HLE17 run on B5P2BiSb2 (R3m, #160) finished: calculated smallest direct gap = 0.350 eV
HSE06 hybrid DFT run on RaAs2O6 (P-31m, #162) finished: calculated smallest direct gap = 5.520 eV
HSE06 hybrid DFT run on Pr2Zr2O5S2 (I4/mmm, #139), under an applied pressure of 10 GPa finished: largest spin moment on one atom = 1.899 μB
GGA-PBEsol run on Pd3Co2In2 (C2/m, #12), under biaxial strain of +3% in the (100) plane finished: lattice constant a = 8.184 Å, lattice constant b = 4.198 Å, lattice constant c = 6.294 Å, density = 10.47 g/cm³, mean distance to the nearest neighbour = 2.547 Å, shortest distance from Pd to its first shell of neighbours = 2.682 Å
HSE06 hybrid DFT run on Sc5GeSeS4 (C2/m, #12), under biaxial strain of +3.6% in the (010) plane finished: calculated band gap = 0.00 eV
OFR2 run on Mg2SnSi2O8 (C2/m), on the lattice of Mg2SnGe2O8 finished: calculated band gap = 3.16 eV
PET-OMAD-S (machine-learned potential) run on LiBC (P6_3/mmc, #194) finished: volume = 7.5 Å³ per atom
rVV10 run on C6H9N3S2 (P2_1, #4) (remark: doubtful: the cell isn't fully relaxed) finished: calculated band gap = 1.71 eV
GGA-PBEsol run on Eu2AgAuAs2 (P-6m2), +3% uniaxial strain along [1-100] finished: density of states within about 0.2 eV of the Fermi level = 1.469 states/eV per atom, spin polarisation near the Fermi level = 95.99 %, largest spin moment on one atom = 6.573 μB, energy relative to the unstrained cell = 6.356 meV/atom, uniaxial stress, positive in tension = 3.043 GPa
SevenNet-0 (machine-learned potential) run on SrAg2S2 (I41/amd) finished: energy of formation = -0.90 eV per atom
GGA-PBEsol run on monoclinic NiWO4 finished: hole mass (harmonic mean over directions) = 1.593 m_e, largest spin moment on one atom = 1.506 μB [measured: ordered moment = 2.25 μB (single crystal, for Ni, single-crystal neutron diffraction)]
DFT-LDA run on Ag7Ge (Fm-3m), +0.5% biaxial strain in the (001) plane finished: density of states within about 0.2 eV of the Fermi level = 0.285 states/eV per atom
r²SCAN+D4 run on CSe2 (P4_2/mnm, #136), under an applied pressure of 1 GPa (remark: doubtful) finished: mean electron mass = 0.82 electron masses
r2SCAN meta-GGA run on ordered In0.25Ga0.75Ni (R-3m, #166), +3% uniaxial strain parallel to [11-20] finished: volume = 12.9 Å³ per atom
HSE06 hybrid DFT run on MgIn7La4Pt2Li2 (P1, #1), under biaxial strain of -1.5% in the (001) plane finished: density of states within about 0.4 eV of the Fermi level = 0.505 states/eV per atom
rMGGAC run on MgZn3STe3 (R3m, #160) finished: mean electron mass = 0.27 electron masses
HSEsol run on MnAgIn2Te4 (I-42m, #121), ε_biax = +3% in the (001) plane, all other strains zero finished: calculated band gap = 0.00 eV
r2SCAN meta-GGA run on GaVO4 (Pnc2, #30), constrained to the GaNbO4 lattice finished: calculated smallest direct gap = 2.084 eV
PBE0@PBE run on Ba3SrNb2O9 (P63/mmc), +3% biaxial strain in the (0001) plane, other dimensions held finished: calculated band gap = 5.91 eV
SOGGA run on ScTiAg4 (P4/mmm) finished: volume = 17.0 Å³ per atom
MVS run on PdGa (Pm-3m) finished: density of states within about 0.2 eV of the Fermi level = 0.360 states/eV per atom, mean Fermi velocity = 8.813 10⁵ m/s
r2SCAN meta-GGA run on Li4Ba2SrCaP4 (C2/m), -1.5% uniaxial strain along [100] (remark: doubtful) finished: mean electron mass = 0.49 electron masses
GGA-PBEsol run on HAlSO5 (C2/c) finished: energy of formation = -1.97 eV per atom
r2SCAN meta-GGA run on LaV2Si2C (P4/mmm, #123), under +2.4% shear between [100] and [001] finished: mean distance to the nearest neighbour = 2.325 Å, shortest distance from La to its first shell of neighbours = 2.791 Å, longest distance from La to its first shell of neighbours = 3.495 Å
DFT-LDA run on Te2As2Se (R-3m) finished: calculated band gap = 0.34 eV [measured: Te2As2Se (amorphous): optical gap = 0.83 eV (298 K, glass; edge at 15% transmission, 0.178 cm thick (absorption about 8 cm-1), optical transmission)]
r2SCAN meta-GGA run on Cs2GeI4 (I4/mmm, #139) (remark: without LO-TO splitting) finished: top optical phonon = 88 cm⁻¹
PET-MAD-S 1.6 (machine-learned potential) run on YLuSb (P4/nmm, #129) finished: bulk modulus = 59 GPa
RPA@r²SCAN run on La2SiBr2 (R-3m, #166) finished: energy of formation = -1.61 eV per atom
OFR2 run on Mg3Zn4Si2 (P-62m, #189) finished: energy of formation = -0.05 eV per atom
r²SCAN+rVV10 run on Ti2ZnBr4 (C2/m, #12) finished: energy of formation = -1.10 eV per atom
MN15 run on LiIn2GaI4 (P2/m, #10) finished: calculated smallest direct gap = 2.393 eV
r2SCAN meta-GGA run on Y2Pd2O5 (P42/m) finished: mean electron mass = 1.47 electron masses